Calculated properties

When hydrogen bromide phase III (at 1.5 GPa) is calculated with r2SCAN+D3(BJ) (remark: without LO-TO splitting), the highest-frequency Γ mode without LO–TO splitting is 2215 cm^-1. Experimentally, unstrained Cs2NaInCl6 (Fm-3m) has a highest zone-centre phonon of 292 cm⁻¹ (powder, Raman spectroscopy). We ran GGA-PBEsol on Cs2NaInCl6 [Fm-3m] (on the lattice of Cs2AgInCl6) (remark: without LO-TO splitting) and found that its highest-frequency Γ mode without LO–TO splitting is 296 cm^-1. We ran GGA-PBEsol on BaNa2HfSe3S [#8] (remark: without LO-TO splitting) and found that its highest-frequency Γ mode without LO–TO splitting is 353 cm^-1. We ran r²SCAN on CaRu2P2 [#139] (on the lattice of CaCo2P2) (remark: without LO-TO splitting) and found that its highest-frequency Γ mode without LO–TO splitting is 457 cm^-1. We ran PET-OMAD-S (machine-learned potential) on MgSc2HfO6 [#148] (remark: without LO-TO splitting) and found that its highest-frequency Γ mode without LO–TO splitting is 649 cm^-1. We ran GGA-PBEsol on Rb2MgI4 [I4/mmm] (on the lattice of Cs2MgI4) (remark: without LO-TO splitting) and found that its highest-frequency Γ mode without LO–TO splitting is 175 cm^-1. When MnP-type vanadium(II) sulfide is calculated with r²SCAN (remark: without LO-TO splitting), the highest-frequency Γ mode without LO–TO splitting is 405 cm^-1. When Mg4Pt2InAl [#187] is calculated with PET-OMAD-S (machine-learned potential) (remark: without LO-TO splitting), the highest-frequency Γ mode without LO–TO splitting is 309 cm^-1. When PdCuSbO [#129] is calculated with GGA-PBEsol (remark: without LO-TO splitting), the highest-frequency Γ mode without LO–TO splitting is 518 cm^-1. When Ti4Co7Ni [#10] (at 20 GPa) is calculated with EAM (force field) (remark: without LO-TO splitting), the highest-frequency Γ mode without LO–TO splitting is 491 cm^-1. When K2Li4BiSb [#25] (-0.75% uniaxial strain along [001]) is calculated with MACE-MPA-0 (machine-learned potential) (remark: without LO-TO splitting), the highest-frequency Γ mode without LO–TO splitting is 375 cm^-1. We ran GGA-PBEsol on manganese(II) metasilicate [#148] (+1.6% biaxial strain in the (0001) plane, other dimensions held) (remark: without LO-TO splitting) and found that its highest-frequency Γ mode without LO–TO splitting is 737 cm^-1. We ran HSE on GaAlB2P4 [#38] (remark: without LO-TO splitting) and found that its highest-frequency Γ mode without LO–TO splitting is 696 cm^-1. When 1T-titanium disulphide [#164] (-1% uniaxial strain along [11-20]) is calculated with rVV10 (remark: without LO-TO splitting), the highest-frequency Γ mode without LO–TO splitting is 352 cm^-1. When InGaSb2 [C222] is calculated with MACE-MPA-0 (machine-learned potential) (remark: without LO-TO splitting), the highest-frequency Γ mode without LO–TO splitting is 122 cm^-1. When ordered GaP0.4Sb0.6 [#44] is calculated with PET-MAD-S 1.6 (machine-learned potential) (remark: without LO-TO splitting), the highest-frequency Γ mode without LO–TO splitting is 354 cm^-1.